Computed values

Calculations on anatase-type ZrO2 (space group I41/amd) with revPBE yield a volume per atom of 14.7 Å³/atom. Experiment gives ZrO2 (P21/c) a volume of 11.73 Å³/atom (298 K, diffraction).

Calculations on Ge₂Y₂Te₅ (space group P3̄m1) (under uniaxial strain of -1.5% in the [11̄00] direction, other dimensions fixed) with DFT-LDA yield an effective mass of electrons of 0.61 m0.

With DFT (PBEsol), we obtain for NbH (space group I4/mmm) (remark: without LO-TO splitting) a highest-frequency Γ mode without LO–TO splitting of 1728 1/cm.

Calculations on CdSiCSe (space group P3m1) with MACE-MPA-0 (machine-learned potential) (remark: without LO-TO splitting) yield a highest-frequency Γ mode without LO–TO splitting of 710 1/cm.

Calculations on CeIrAs (space group P6₃/mmc) (in the CeNiAs lattice) with WC yield a computed E_gap of 0.00 eV.

Calculations on MgCdZn₂O₄ (space group Pmm2) ((100) biaxial strain, ε = -3%) with DFT-LDA yield an effective mass of electrons of 0.17 m0.

Calculations on Mg₃Ag₂Te₄ (space group P4̄3m) with DFT (PBEsol) yield a lattice parameter along the a axis of 6.479 Å, a density ρ of 4.879 g/cm^3 and an average nearest-neighbour interatomic distance of 2.792 Å.

With PBE+D4, we obtain for In₂GaAlO₆ (space group R3) (pressurized to 5 GPa) a computed E_gap of 2.14 eV.

With DFT (PBEsol), we obtain for ordered Ge₀.₅Si₀.₅S₂ (space group I4̄) (remark: without LO-TO splitting) a highest-frequency Γ mode without LO–TO splitting of 523 1/cm.

With CHGNet 0.3.0 (machine-learned potential), we obtain for CrSnF6 (space group R-3) a volume per atom of 14.5 Å³/atom.

Calculations on SnSi5C4Ge2 (space group P3m1) with PET-OMat-S (machine-learned potential) yield a volume per atom of 14.6 Å³/atom.

Calculations on a sheet of CdI2 with HSE06 hybrid DFT yield a computed direct band gap of 3.745 eV.